First-principles data

HSE06 hybrid DFT run on Br6 Ca1 Hf1 (P-31m) finished: computed least direct gap = 3.75 eV, computed band gap with spin-orbit coupling = 3.62 eV, computed least direct gap with spin-orbit coupling = 3.71 eV
HSE06 hybrid DFT run on Hg3 Te4 Tl2 (C2/c) finished: computed least direct gap = 1.31 eV, computed band gap with spin-orbit coupling = 1.12 eV, computed least direct gap with spin-orbit coupling = 1.12 eV; vs measured: optical gap = 0.9 eV (at an unstated temperature)
HSE06 hybrid DFT run on Na3Bi2SbS6 (C2/m) finished: computed least direct gap = 1.98 eV, computed band gap with spin-orbit coupling = 1.23 eV, computed least direct gap with spin-orbit coupling = 1.55 eV
HSE06 hybrid DFT run on C16H14F6N4O6S2Te2 (P-1) finished: computed least direct gap = 2.08 eV, computed band gap with spin-orbit coupling = 2.00 eV, computed least direct gap with spin-orbit coupling = 2.08 eV
HSE06 hybrid DFT run on C17H26N2O9 (P1) finished: computed least direct gap = 5.85 eV, computed band gap with spin-orbit coupling = 5.85 eV
HSE06 hybrid DFT run on Ba2ErCl7 (P21/c) (remark: 4f levels left out) finished: computed least direct gap = 6.39 eV
HSE06 hybrid DFT run on Ac1 Pr1 S3 (Pnma) (remark: 4f levels left out) finished: computed least direct gap = 1.87 eV, computed band gap with spin-orbit coupling = 1.81 eV, computed least direct gap with spin-orbit coupling = 1.81 eV
HSE06 hybrid DFT run on Cl4 Cu1 Mn1 (P2/m) finished: computed least direct gap = 1.43 eV